Calculated properties

Task: estimate the r²SCAN+D3(BJ) result for H$_{2}$TeO$_{3}$ (P1).
Answer: average electron effective mass 0.83 mₑ

Q: What does PET-MAD-S 1.6 (machine-learned potential) give for HfSiO$_{4}$ (Cmmm)?
A: The atomic volume is 10 Å^3/atom.
Experimentally, HfSiO4 (I41/amd) has a volume of 10.73 Å³/atom (diffraction).